Computed values

Q: What does DFT (r2SCAN) give for LaO$_{3}$ (space group No. 63)?
A: The volume is 13.4 Å³ per atom.

Q: What does DFT (r2SCAN) give for magnesium acetylide (space group No. 136)?
A: The median energy of the optical transitions is 7.088 eV.

Task: estimate the PET-MAD-S 1.6 (machine-learned potential) result for TaNb$_{5}$C$_{6}$ (space group No. 155) (ε$_{biax}$ = -1% in the (0001) plane).
Answer: energy relative to the unstrained cell 5.445 meV/atom and mean in-plane stress, positive in tension -6.903 GPa

Task: estimate the rev-vdW-DF2 result for β-arsenic tritelluride (space group No. 166).
Answer: volume 28.1 Å³ per atom
When As2Te3 (C2/m) is measured, the volume is 28.25 Å³/atom (diffraction).

Q: What does SevenNet-0 (machine-learned potential) give for L10 TiIr?
A: The volume is 15.1 Å³ per atom.
In experiments on it, the volume is 14.74 Å³/atom (diffraction).

Q: What does hybrid DFT (HSE06) give for VPt (space group No. 129)?
A: The computed band gap is 0.00 eV.

Task: estimate the DFT (PBEsol) result for LiLuRhSb (space group F-43m).
Answer: hole mass (harmonic mean over directions) 0.275 m_e, shear modulus (Hill average) 58.48 GPa, Young's modulus (Hill average) 149.6 GPa, elastic constant C11 164.1 GPa and elastic constant C12 86.77 GPa

Q: What does hybrid DFT (HSE06) give for CrCo$_{5}$Cu$_{2}$ (space group No. 139) (remark: doubtful: the cell isn't fully relaxed)?
A: The computed band gap is 0.00 eV.